Computed values

MoN2Y (C2/m) by r2SCAN meta-GGA => calculated band gap 0.0 eV
MgN2Ta (R-3m) by r²SCAN+DMFT at 600 K with no U on the anions, paramagnetic, from the conductivity under 0.5 eV => DMFT plasma frequency from the optical conductivity below 0.5 eV 5.24 eV
ScHf (P-6m2), (11-22) surface by r2SCAN meta-GGA => work function 3.4 eV
Br6Cs2MgTl (Fm-3m) by r²SCAN+rVV10 => magnetization M 0.0 μB/atom
Ba3MgTa2O9 (P-3m1), gap: own, wavelength: 450, height: 90 by r²SCAN with the gap of VASP's r²SCAN, with independent particles => n_max at 450 nm 2.24
lutetium metaphosphate (LuP3O9) (Cc) by HSE06 hybrid DFT => calculated band gap 7.7 eV
Ba3Ge2B6O16 (P-1) by r2SCAN meta-GGA => shear modulus 43 GPa, Young's modulus (Y) 111 GPa
Mg4O5Zn (C2/m) by r2SCAN meta-GGA => formation enthalpy -2.7 eV/atom
Co4Ga3Ge (R3) by r2SCAN meta-GGA => volume 12 Å^3/atom
AZTS (Ag2ZnSnS4) (I-42m) by r²SCAN+rVV10 => formation enthalpy -0.5 eV/atom
Ba2YFe3O8 (P4/mmm) by r²SCAN+U => largest atomic magnetic moment 3.85 Bohr magnetons, magnetization 0.00 T, ferromagnetic stabilization energy relative to the lowest competing magnetic order -252 meV per magnetic atom [expt.: ordered moment = 3.49 μB (for Fe, 295 K, neutron powder diffraction)]
MnNi8Y3 (R3m) by r2SCAN meta-GGA => crystal density 7.63 g/cc, decomposition energy (negative if stable) 14 meV/atom, atomisation energy per atom 4.74 eV/atom, DOS(EF) 0.57 per eV per atom
Cd5S4Te(100) (I-4m2) by r2SCAN meta-GGA => specific surface energy 0.4 J/m^2
CuRh4 (R-3m) by r2SCAN meta-GGA => volume 13 Å^3/atom
Au6GaLi2 (P42/mnm) by r2SCAN meta-GGA => calculated band gap 0.0 eV
O12TeY6 (R-3) by r²SCAN+rVV10 => crystal density 5.54 g/cc, decomposition energy (negative if stable) -46 meV/atom, atomisation energy per atom 6.75 eV/atom